Experimentally, CuSCN (Pbca) has a volume of 16.53 Å³/atom (diffraction). We ran r2SCAN+rVV10 on 3R beta-CuSCN [R3m] and found that its mean atomic volume is 16.6 Å³ per atom. When Pb2OSe [P4/nmm] is calculated with r2SCAN+rVV10, the mean atomic volume is 25.4 Å³ per atom. When MgP [Fm-3m] is calculated with r2SCAN, the mean atomic volume is 18.8 Å³ per atom. We ran r2SCAN+rVV10 on NaCaBiSe3 [Cc] and found that its mean atomic volume is 26.2 Å³ per atom.